Simulation summary

Calculations on NiAs-type manganese(II) selenide (space group #194) (uniaxial strain ∥ [1-100]: +1%) with DFT (PBEsol) yield a theoretical band gap of 0.00 eV. Experiment gives unstrained MnSe (NaCl type, Fm-3m) a band gap of 2.5 eV.

With HSE06@PBE, we obtain for Ta<sub>2</sub>O<sub>5</sub> (tantalum(V) oxide) (space group #25) a theoretical band gap of 3.85 eV. Measurements on Ta2O5 (phase not stated) find a band gap of 3.9 eV.

Calculations on LaSiGeTaO<sub>8</sub> (space group #119) with AM05 yield a theoretical band gap of 3.11 eV.

Calculations on BaCu2S2 (space group I4/mmm) (+2% uniaxial strain along [100]) with PBE+D3 yield a theoretical band gap of 0.33 eV. As measured, unstrained BaCu2S2 (α, Pnma) has a band gap of 2.3 eV.

Calculations on BaSnO<sub>3</sub> (barium tin oxide) (space group #221) (P = 8 GPa) with DFT (PBEsol) (remark: doubtful) yield a theoretical band gap of 1.29 eV. In experiments on BaSnO3 (cubic perovskite, Pm-3m) at ambient pressure, the band gap is 2.95 eV (single crystal, optical transmission).

Calculations on W<sub>2</sub>Mo<sub>2</sub>S<sub>5</sub>Se<sub>3</sub> (space group #6) (uniaxial strain ∥ [100]: +1.2%) with HSE06@PBE yield a theoretical band gap of 1.23 eV.

Calculations on 2H-molybdenum ditelluride (space group #194) with rev-vdW-DF2 yield a theoretical band gap of 0.70 eV. Experiment gives MoTe2 (P63/mmc) a band gap of 0.88 eV (2H, 300 K, infrared measurement at ambient conditions).

Calculations on ZrGe<sub>3</sub>O<sub>8</sub> (space group #65) with HSE03 yield a theoretical band gap of 3.79 eV.

With HSE06@PBE, we obtain for HfO2 (space group P42/nmc) (+4.5% shear strain between [001] and [100]) a theoretical band gap of 6.55 eV. In the lab, unstrained HfO2 (phase not stated) shows a band gap of 5.65 eV (300 K).

Calculations on delta-molybdenum mononitride (space group #186) (uniaxial strain ∥ [0001]: -1%) with DFT (PBE) yield a theoretical band gap of 0.00 eV. Experiment gives unstrained MoN (hexagonal, ordered, P63mc) a band gap of 0 eV (a metal, no gap).

Calculations on AuAg<sub>2</sub>In (space group #225) (P = 3 GPa) with SCAN yield a theoretical band gap of 0.00 eV.

Calculations on ZrSn<sub>3</sub>Se<sub>8</sub> (space group #164) with HSE06 hybrid DFT yield a theoretical band gap of 0.90 eV.

With PBE+U, we obtain for chalcopyrite magnesium germanium phosphide a theoretical band gap of 1.48 eV. When MgGeP2 (sphalerite, F-43m) is measured, the band gap is 2.0 eV.

With HSE06 hybrid DFT, we obtain for SnSi3 (space group P-4m2) (+1% biaxial strain in the (110) plane) a theoretical band gap of 0.70 eV.

Calculations on In2CS (space group P3m1) (+2% biaxial strain in the (0001) plane) with DFT-LDA yield a theoretical band gap of 0.00 eV.

With vdW-DF-cx, we obtain for AlBi2FeO6 (space group C2/m) a theoretical band gap of 0.00 eV.

With PBE0@PBE, we obtain for ordered Ge<sub>0.5</sub>Si<sub>0.5</sub>O<sub>2</sub> (space group #5) a theoretical band gap of 7.05 eV.

With DFT (PBEsol), we obtain for orthorhombic indium vanadate a theoretical band gap of 3.09 eV.

Calculations on AgCuAl (space group Imm2) with SCAN yield a theoretical band gap of 0.00 eV.

Calculations on rutile titania with GW (G0W0 from PBE) yield a theoretical band gap of 3.06 eV. Experimentally, it has a band gap of 3.05 eV (rutile, crystalline).

With HSE06@PBE, we obtain for cubic BZO ((001) biaxial strain, ε<sub>∥</sub> = -2.25%, ε<sub>⊥</sub> = 0) a theoretical band gap of 5.01 eV. In experiments on unstrained BaZrO3 (perovskite, Pm-3m), the band gap is 5.0 eV (powder, optical spectroscopy).

With HSE06@PBE, we obtain for Na<sub>2</sub>CdHfO<sub>4</sub> (space group #119) (P = 3 GPa) a theoretical band gap of 3.65 eV.

With HSE06@PBE, we obtain for Zn<sub>5</sub>S<sub>2</sub>SeTe<sub>2</sub> (space group #21) a theoretical band gap of 1.79 eV.

Calculations on SrCd (space group #221) with WC yield a theoretical band gap of 0.00 eV.